- MoWSe4, 2D sheet, uniaxial Δa/a_0 = +1.6%, with a the shortest lattice vector: Stillinger-Weber (force field) (remark: without LO-TO splitting) highest optical phonon frequency at Γ 392 cm-1
- orthorhombic Cu2HfZr (Pmma), under an applied pressure of 4 GPa: MACE-MPA-0 (machine-learned potential) volume 16.9 Å^3/atom
- hexagonal MoSeTe (P-6m2), biaxial ε_∥ = +1%, (0001) plane: LDA (VWN) calculated bandgap energy 0.50 eV
- MoW2Te2SSe3, 2D sheet, biaxial strain ε_∥ = +0.75%: CHGNet 0.3.0+D3(BJ) (machine-learned potential) strain energy E_s 1.078 meV/atom, average in-plane stress σ_2D (+ tensile, − compressive) 0.765 N/m
- tetragonal SnMgLa2O6 (P4/mmm): PBEsol volume 12.6 Å^3/atom
- C (R-3m), -0.5% uniaxial strain along [1-100]: rev-vdW-DF2 (remark: doubtful) c-axis length 20.55 Å
- rhombohedral Ga3Cd3K2 (R3m): PBEsol density of states within about 0.2 eV of the Fermi energy 0.376 states/eV per atom
- orthorhombic MoW2O9 (Cmmm): PBEsol unit-cell parameter a 7.393 Å, lattice parameter b 12.77 Å, c-axis length 3.796 Å, D_calc 5.629 g cm⁻³, mean nearest-neighbor separation 1.898 Å, minimum distance from W to its nearest neighbors 1.898 Å
- monoclinic AlFeMnAs (P21), ε_[100] = +1%, uniaxial: PBEsol longest Mn–X distance (X = first-shell neighbor) 3.007 Å, mean transverse strain ε_trans -0.247 %
- orthorhombic IrWO4 (Cmmm), ε_[010] = -0.8%, uniaxial: PET-OMat-S (machine-learned potential) (remark: doubtful: it relaxed to a cell whose proportions differ from the given one's by over 8%) strain energy E_s 0.971 meV/atom, uniaxial tensile stress (negative in compression) -3.224 GPa
- tetragonal NiCo2Cu3 (P4/mmm): PBE density of states within about 0.2 eV of the Fermi energy 1.111 states/eV per atom, spin polarization near E_F -59.59 %, largest atomic spin magnetic moment 1.709 μ_B
- K4SnO4 (P-1), -1.5% biaxial strain in the (001) plane: PBEsol longest Sn–X distance (X = first-shell neighbor) 1.989 Å, (001) out-of-plane strain 1.596 %
- cubic Ga6Pt6CoY4 (Im-3m): PBE unit-cell parameter a 8.485 Å
- cubic Zn2RuTa (Fm-3m): PBE D_calc 11.70 g cm⁻³, mean nearest-neighbor separation 2.669 Å, unit-cell parameter a 6.165 Å, average nearest-neighbor distance at the 8-coordinate Ta site 2.669 Å
- rhombohedral perovskite AlLaO3: r²SCAN calculated bandgap energy 4.57 eV; vs experimental value: band gap = 5.6 eV (single crystal, optical measurement)
- orthorhombic VAlAg4O6 (F222), ε_[010] = +2%, uniaxial: PBE longest V–X distance (X = first-shell neighbor) 2.021 Å, mean transverse strain ε_trans -0.509 %